Formula & Space group & System & Theory & Remark & Result & lab value \\
\hline
ruthenium nickel germanide RuNiGe$_{2}$ & P2$_{1}$ & (100) slab, t$_{film}$ = 14.1 Å & PBEsol & - & average nearest-neighbor distance 2.417 Å; vertical distance between the film's topmost and bottommost nuclei 12.69 Å; minimum interatomic distance 2.359 Å & - \\
TaVO5 & P21/m & (010) surface, 5.6 Å film & PBEsol & - & average nearest-neighbor distance 1.770 Å; vertical distance between the film's topmost and bottommost nuclei 5.481 Å; minimum interatomic distance 1.575 Å & - \\
strontium bismuth oxide SrBi$_{2}$O$_{6}$ & P$\bar{3}$1m & - & r2SCAN & - & formation enthalpy -1.49 eV atom⁻¹ & - \\
MoSeTe & P6$_{3}$mc & - & optB88-vdW & - & calculated bandgap energy 0.55 eV & - \\
Al$_{2}$GaP$_{2}$As & P3m1 & (11$\bar{2}$0) slab, t$_{film}$ = 5.9 Å & PW91 & - & ionization energy 5.50 eV & - \\
Ba$_{2}$SrHfTi$_{2}$O$_{9}$ & Cmmm & - & r2SCAN & - & electron band mass 0.75 m₀ & - \\
nickel oxide (NiO) & Fm$\bar{3}$m & - & PBE & not the ground state & magnetic moment per atom 0.76 μ_B/atom & - \\
Pb$_{8}$Se$_{3}$STe$_{4}$ & I4/mmm & - & r2SCAN & - & average volume per atom 32.0 Å3/atom & - \\
Ba2CaWO6 & I4/m & neutral Ba vacancy, 30-atom cell & r2SCAN & - & average displacement of first-nearest-neighbor atoms away from the defect site 0.101 Å; displacement d$_{max}$ of the most displaced host atom 0.322 Å & - \\
intermetallic CoAl$_{3}$ & R$\bar{3}$m & (11$\bar{2}$0) slab, t$_{film}$ = 5.6 Å & PBEsol & - & density of states within about 0.2 eV of the Fermi energy 0.691 states/eV per atom; spin polarisation in the vicinity of the Fermi level -30.87 %; maximum spin magnetic moment on a single atom 1.076 μB & - \\
Sn$_{2}$SiGeO$_{8}$ & C2 & - & PW91 & doubtful: it includes the strain energy of another functional's geometry & formation enthalpy -1.81 eV atom⁻¹ & - \\
TiHfCN & R3m & - & r2SCAN & - & density of states within about 0.4 eV of the Fermi energy 0.274 states/eV per atom & - \\
FePdSn4 & I422 & - & PBE & doubtful: it includes the strain energy of another functional's geometry & formation enthalpy -0.13 eV atom⁻¹ & - \\
intermetallic Pb$_{3}$Sn & - & (0001)-oriented film, ~11 Å thick, outermost Pb replaced by In & LDA & doubtful & density of states within about 0.2 eV of the Fermi energy 0.451 states/eV per atom & - \\
RuCoSi2 & - & (001) film, about 9 Å thick & PBE & - & workfunction 4.46 eV & - \\
Ni & Fm-3m & - & r2SCAN & - & average volume per atom 10.5 Å3/atom & volume = 10.94 Å³/atom (293 K, diffraction) \\
scandium indium nitride Sc$_{3}$InN$_{4}$ & I4/mmm & neutral Sc vacancy (site 2 of 2), relative to the pure elements, supercell of 32 atoms & PBE & doubtful: it includes the strain energy of another functional's geometry & formation enthalpy 8.92 eV & - \\
Ga$_{2}$PAs & C2/m & (100) slab, t$_{film}$ = 13.1 Å & PBEsol+D3(BJ) & - & electron affinity χ 4.56 eV & - \\
titanium tin selenide TiSnSe$_{4}$ & P2$_{1}$/m & two-dimensional crystal, 1 monolayer & LDA & - & formation enthalpy -0.67 eV atom⁻¹ & - \\
LaNi2Ge2 & I4/mmm & (100) surface, 8.3 Å film & r²SCAN+rVV10 & - & density of states within about 0.2 eV of the Fermi energy 0.592 states/eV per atom & - \\
titanium monosilicide (TiSi) & Cmmm & (010) slab, t$_{film}$ = 8.4 Å & PET-OMat-S (machine-learned potential) & - & surface energy per unit area 1.03 J/m2 & - \\
intermetallic AuCu$_{3}$Sn$_{4}$ & P$\bar{3}$m1 & (10$\bar{1}$0) slab, t$_{film}$ = 11.0 Å & PBEsol & - & density of states within about 0.2 eV of the Fermi energy 0.472 states/eV per atom & - \\
Cd$_{6}$S$_{5}$Te & P3m1 & - & r²SCAN+D3(BJ) & - & formation enthalpy -0.74 eV atom⁻¹ & - \\
beta-Li3PO4 & Pmn21 & - & PBEsol & - & mass density 2.491 g/cm^3; average nearest-neighbor distance 1.693 Å; cell length a 6.097 Å; cell parameter along the b axis 5.228 Å; c 4.842 Å; mean nearest-neighbour (NN) distance of phosphorus for a coordination number of 4 1.554 Å & density = 2.46 g/cm³ (lithiophosphate, measured specific gravity), a = 6.13, c = 4.87 Å (powder X-ray diffraction, on the paper's own axes) \\
cubic strontium stannate & - & - & rigid-ion Morse (force field) & - & average volume per atom 13.5 Å3/atom & SrSnO3 (Pnma): volume = 13.13 Å³/atom (diffraction) \\
Ga2Al3P2As3 & Imm2 & (100) surface, 8.0 Å film & PET-OMAD-S+D3(BJ) (machine-learned potential) & - & surface energy per unit area 1.09 J/m2 & - \\
Rb$_{6}$IBr$_{5}$ & C2/m & - & r2SCAN & - & average volume per atom 36.7 Å3/atom & - \\
B1 indium nitride & - & (001) slab, t$_{film}$ = 13.9 Å & PBEsol & - & surface energy per unit area 0.93 J/m2 & - \\
BiGeSbTe4 & P2/m & two-dimensional crystal, 1 layer & rev-vdW-DF2 & - & average nearest-neighbor distance 3.001 Å; geometric thickness (center to center of the outermost atoms) 11.03 Å; cell length a 4.299 Å; cell parameter along the b axis 7.460 Å & - \\
Cd$_{2}$SSe & P3m1 & substitutional Sb impurity at the Cd site (next to 3 S and 1 Se), x_Sb = 5.56% & PBE & - & calculated largest spacing between adjacent energy levels near the Fermi level 1.022 eV; calculated energy of the lowest unoccupied state relative to the highest occupied state 0.000 eV & - \\
W2GeSi3 & P2/m & - & PBEsol & - & density of states within about 0.4 eV of the Fermi energy 0.161 states/eV per atom & - \\
scandium aluminum nitride Sc$_{2}$AlN$_{3}$ & C2/m & (100) slab, t$_{film}$ = 9.2 Å & PBE & doubtful: it includes the strain energy of another functional's geometry & surface energy per unit area 2.75 J/m2 & - \\